{"compound": "double perovskite Ba2CdWO6", "method": "BEEF-vdW", "remark": "without LO-TO splitting", "highest-frequency Γ mode without LO–TO splitting [1/cm]": 801, "measured": "highest zone-centre phonon 845 cm⁻¹ (powder, Raman)"}
{"compound": "Ta3VCr8", "space_group": "P-4m2, no. 115", "method": "PET-OMat-S (machine-learned potential)", "remark": "without LO-TO splitting", "highest-frequency Γ mode without LO–TO splitting [1/cm]": 412}
{"compound": "CsNa2H3", "space_group": "Immm, no. 71", "method": "DFT (PBEsol)", "remark": "without LO-TO splitting", "highest-frequency Γ mode without LO–TO splitting [1/cm]": 878}
{"compound": "Y2CuIn", "space_group": "Fm-3m", "method": "DFT (LDA)", "remark": "without LO-TO splitting", "highest-frequency Γ mode without LO–TO splitting [1/cm]": 159}
{"compound": "Zn4As2IBr", "space_group": "I-4, no. 82", "system": "+0.8% equibiaxial strain in (100)", "method": "DFT (r2SCAN)", "remark": "without LO-TO splitting", "highest-frequency Γ mode without LO–TO splitting [1/cm]": 295}
{"compound": "Pb3CdTe4", "space_group": "Cmmm, no. 65", "method": "DFT (PBEsol)", "remark": "without LO-TO splitting", "highest-frequency Γ mode without LO–TO splitting [1/cm]": 114}
{"compound": "HfZn3", "space_group": "P4/mmm, no. 123", "method": "hybrid DFT (HSE06)", "remark": "without LO-TO splitting", "highest-frequency Γ mode without LO–TO splitting [1/cm]": 185}
{"compound": "Mg3CdCu2", "space_group": "P4/mmm, no. 123", "method": "PET-OMAD-S (machine-learned potential)", "remark": "without LO-TO splitting", "highest-frequency Γ mode without LO–TO splitting [1/cm]": 273}
{"compound": "MoGeO2", "space_group": "C2/m, no. 12", "system": "-3% biaxial (010) strain at constant perpendicular cell length", "method": "DFT (r2SCAN)", "remark": "doubtful; without LO-TO splitting", "highest-frequency Γ mode without LO–TO splitting [1/cm]": 631}
{"compound": "ZrTiRu", "space_group": "I4mm, no. 107", "method": "PET-OMat-S (machine-learned potential)", "remark": "without LO-TO splitting", "highest-frequency Γ mode without LO–TO splitting [1/cm]": 286}
{"compound": "Ga2AlNSb2", "space_group": "Imm2, no. 44", "method": "DFT (r2SCAN)", "remark": "without LO-TO splitting", "highest-frequency Γ mode without LO–TO splitting [1/cm]": 541}
{"compound": "RbKAuAs", "space_group": "Ama2, no. 40", "system": "pressure: 1.5 GPa", "method": "DFT (PBEsol)", "remark": "without LO-TO splitting", "highest-frequency Γ mode without LO–TO splitting [1/cm]": 221}
{"compound": "KTlI2", "space_group": "R3m, no. 160", "system": "[11-20] axis strained by +4.5%, remaining dimensions unchanged", "method": "DFT (r2SCAN)", "remark": "without LO-TO splitting", "highest-frequency Γ mode without LO–TO splitting [1/cm]": 100}
{"compound": "YSc5WO12", "space_group": "P1, no. 1", "system": "+2% equibiaxial strain in (001)", "method": "DFT (r2SCAN)", "remark": "without LO-TO splitting", "highest-frequency Γ mode without LO–TO splitting [1/cm]": 821}
{"compound": "N2O", "space_group": "Pnma", "system": "at 4 GPa", "method": "PET-OMAD-S+D3(BJ) (machine-learned potential)", "remark": "without LO-TO splitting", "highest-frequency Γ mode without LO–TO splitting [1/cm]": 2367}
{"compound": "NiAs-type BaO", "space_group": "P63/mmc", "system": "+2.4% uniaxial strain along [1-100], other dimensions held", "method": "B3LYP", "remark": "without LO-TO splitting", "highest-frequency Γ mode without LO–TO splitting [1/cm]": 417, "measured": "unstrained BaO (Fm-3m): highest zone-centre phonon 146 cm⁻¹ (infrared TO mode)"}
{"compound": "L12 NiPt3", "method": "MACE-MPA-0 (machine-learned potential)", "remark": "without LO-TO splitting", "highest-frequency Γ mode without LO–TO splitting [1/cm]": 193}
{"compound": "Pd3CuAu2In6", "space_group": "R-3, no. 148", "method": "DFT (r2SCAN)", "remark": "without LO-TO splitting", "highest-frequency Γ mode without LO–TO splitting [1/cm]": 202}
{"compound": "NbSn3S2Se6", "space_group": "P3m1, no. 156", "system": "using the NbMo3S2Se6 cell parameters", "method": "rVV10", "remark": "without LO-TO splitting", "highest-frequency Γ mode without LO–TO splitting [1/cm]": 344}
{"compound": "W2Nb", "space_group": "Cmmm, no. 65", "method": "hybrid DFT (HSE06)", "remark": "without LO-TO splitting", "highest-frequency Γ mode without LO–TO splitting [1/cm]": 259}
{"compound": "RuPt", "space_group": "P4/mmm, no. 123", "system": "shear strain of +2.25% between the [100] and [001] directions", "method": "DFT (r2SCAN)", "remark": "without LO-TO splitting", "highest-frequency Γ mode without LO–TO splitting [1/cm]": 209}
{"compound": "W2Pt", "space_group": "I4/mcm, no. 140", "system": "using the W2Co cell parameters", "method": "EAM (force field)", "remark": "without LO-TO splitting", "highest-frequency Γ mode without LO–TO splitting [1/cm]": 275}
{"compound": "FeCo2Ga3", "space_group": "P4/mmm, no. 123", "method": "DFT (r2SCAN)", "remark": "doubtful: it relaxed to a cell whose proportions differ from the given one's by over 8%; without LO-TO splitting", "highest-frequency Γ mode without LO–TO splitting [1/cm]": 259}
{"compound": "Pd2CuIn", "space_group": "I4/mmm", "method": "HSE12", "remark": "without LO-TO splitting", "highest-frequency Γ mode without LO–TO splitting [1/cm]": 197}
{"compound": "AlIn3P4", "space_group": "P-43m, no. 215", "system": "-3% strain applied along the [111] axis", "method": "DFT (PBEsol)", "remark": "without LO-TO splitting", "highest-frequency Γ mode without LO–TO splitting [1/cm]": 413}
{"compound": "MgCd2S3", "space_group": "P-3m1", "system": "+4.5% biaxial strain in the (0001) plane", "method": "AM05", "remark": "without LO-TO splitting", "highest-frequency Γ mode without LO–TO splitting [1/cm]": 284}
{"compound": "VNi5", "space_group": "P-62m, no. 189", "method": "PET-OMat-S (machine-learned potential)", "remark": "without LO-TO splitting", "highest-frequency Γ mode without LO–TO splitting [1/cm]": 297}
{"compound": "MgGa2S4", "space_group": "P-42m, no. 111", "method": "PBEsol+D3", "remark": "without LO-TO splitting", "highest-frequency Γ mode without LO–TO splitting [1/cm]": 382}
{"compound": "Ba4Ag2AsP", "space_group": "P2/m, no. 10", "method": "PET-MAD-S 1.6 (machine-learned potential)", "remark": "without LO-TO splitting", "highest-frequency Γ mode without LO–TO splitting [1/cm]": 200}
{"compound": "Ir2Al3", "space_group": "P-3m1, no. 164", "method": "DFT (PBEsol)", "remark": "without LO-TO splitting", "highest-frequency Γ mode without LO–TO splitting [1/cm]": 371}
{"compound": "Ti2CuAg3", "space_group": "P-6m2, no. 187", "method": "EAM (force field)", "remark": "without LO-TO splitting", "highest-frequency Γ mode without LO–TO splitting [1/cm]": 294}
{"compound": "CdGeAsSb", "space_group": "Cc", "system": "on the lattice of CdSnAsSb", "method": "DFT (PBEsol)", "remark": "without LO-TO splitting", "highest-frequency Γ mode without LO–TO splitting [1/cm]": 209}